{"formula": "InAl3Sb3As", "sg": "P3m1", "xc": "PET-MAD-S 1.6 (machine-learned potential)", "V/N [Å3/atom]": 29.0}
{"formula": "Ge2MnPdY", "sg": "I-4m2", "xc": "PBEsol", "density of electronic states g(E) within roughly 0.2 eV on either side of the Fermi level [states/eV per atom]": 0.624, "spin polarization P close to the Fermi level [%]": -17.93, "maximum site-projected spin moment [μ_B]": 3.179}
{"formula": "AlNi", "sg": "C2/m", "case": "-1.5% biaxial strain in the (001) plane", "xc": "LDA", "density of electronic states g(E) within roughly 0.2 eV on either side of the Fermi level [states/eV per atom]": 0.380}
{"formula": "Cl5GaH2", "sg": "P1", "xc": "HSE06+D3", "cell parameter a [Å]": 5.347, "unit cell dimension b [Å]": 6.684, "unit cell dimension c [Å]": 6.769, "ρ_calc [g cm⁻³]": 2.001, "average nearest-neighbor distance ⟨dNN⟩ [Å]": 1.700}
{"formula": "S4Sc4Si", "sg": "Cc", "case": "in the In4SiS4 lattice", "xc": "HSE06", "remark": "doubtful: a control may not isolate what it is meant to, or may not be quite as described", "theoretical direct band gap [eV]": 0.942}
{"formula": "Co2ErZr", "sg": "Fm-3m", "xc": "PBEsol", "min. optical phonon freq. at Γ (imag. as negative) [cm-1]": 141.9}
{"formula": "C9H6AuClN3PS3", "sg": "P-1", "xc": "BLYP+D3(BJ)", "remark": "doubtful: the result may owe much to the strain of another method's geometry", "harmonic average of the effective mass of holes over crystal directions [m_e]": 4.088}
{"formula": "As2Ga3Se", "sg": "P-3m1", "xc": "vdW-DF-cx", "V/N [Å3/atom]": 19.9}
{"formula": "beta-Ga2Se3", "sg": "Cc", "case": "-2% strain applied along the [001] axis", "experimental value": "unstrained Ga2Se3 (Cc): volume = 24.56 Å³/atom (diffraction)", "xc": "PET-MAD-S 1.6 (machine-learned potential)", "V/N [Å3/atom]": 24.9}
{"formula": "AuIn3Sr", "sg": "I4mm", "xc": "PBEsol", "ΔEf [eV per atom]": -0.48}
{"formula": "GdCo2Ge2", "sg": "I4/mmm", "xc": "PBEsol+U", "magnetic moment [μB per atom]": 0.00}
{"formula": "H2LiNaS2", "sg": "Pm", "xc": "r2SCAN", "ρ_calc [g cm⁻³]": 1.577, "average nearest-neighbor distance ⟨dNN⟩ [Å]": 1.769, "cell parameter a [Å]": 3.967, "unit cell dimension b [Å]": 4.382, "unit cell dimension c [Å]": 5.826, "β (conventional cell) [deg]": 92.39}
{"formula": "Ba2CMo2O5", "sg": "P4/mmm", "xc": "HSE06", "V/N [Å3/atom]": 13.2}
{"formula": "Ni3Ti2V", "sg": "R-3m", "case": "[1-100] axis strained by +2%, remaining dimensions unchanged", "xc": "PBEsol", "density of electronic states g(E) within roughly 0.2 eV on either side of the Fermi level [states/eV per atom]": 1.377, "strain-induced change in total energy [meV atom⁻¹]": 4.873, "uniaxial normal stress (compression negative) [GPa]": 5.985}
{"formula": "Na2TaNbO6", "sg": "Imm2", "xc": "AM05", "electron effective mass m* [m_e]": 0.44}
{"formula": "SrRuO3", "sg": "Pnma", "case": "+1.5% shear strain between [100] and [010]", "xc": "r2SCAN", "density of electronic states g(E) within roughly 0.4 eV on either side of the Fermi level [states/eV per atom]": 0.835, "strain-induced change in total energy [meV atom⁻¹]": 0.548, "stress in shear [GPa]": 0.936}